Calculations on C₃₀H₁₆N₉ (P1̄, No. 2) (at 1 GPa) with LDA yield a maximum site-projected spin moment of 0.000 μ_B. With r2SCAN, we obtain for arsenic trifluoride (P6₃/mmc, No. 194) a strong-absorption onset (α = 10 μm⁻¹) of 4.020 eV, an optical reflectivity at a wavelength of 589 nm of 15.39 %, an index of refraction at 589 nm of 2.291, an extinction coefficient at 589 nm of 0.000, an index of refraction at 193 nm of 2.424 and an extinction coefficient at 193 nm of 0.995. Calculations on LaHfSbO6 (P312) with r2SCAN yield a median photon energy of the optical transitions of 9.437 eV. Calculations on monoclinic vanadium ditelluride with PBEsol+DMFT yield a largest screened d-shell local moment in the paramagnetic phase of 0.901 μ_B, a largest instantaneous d-shell magnetic moment of 2.113 μ_B and an effective mass enhancement of 1.651. Calculations on ScU₃Cu₈Si₈ (I4mm, No. 107) with r2SCAN yield a DOS within ~0.4 eV of EF of 0.587 states/eV per atom, a DOS spin polarization near EF of 45.82 % and a maximum site-projected spin moment of 2.337 μ_B. With TASK, we obtain for TiPt₂S₆ (R3̄, No. 148) (at 6 GPa) a calculated E_gap of 0.46 eV. Calculations on gamma-brass Cu₉In₄ (at 10 GPa) with PBEsol yield a volume of 13.3 Å^3/atom. With MACE-MPA-0+D3(BJ) (machine-learned potential), we obtain for UCdO4 (R-3m) (+4.5% biaxial strain in the (0001) plane) a volume of 13.2 Å^3/atom. When unstrained UCdO4 (Cmmm) is measured, the volume is 14.09 Å³/atom (diffraction).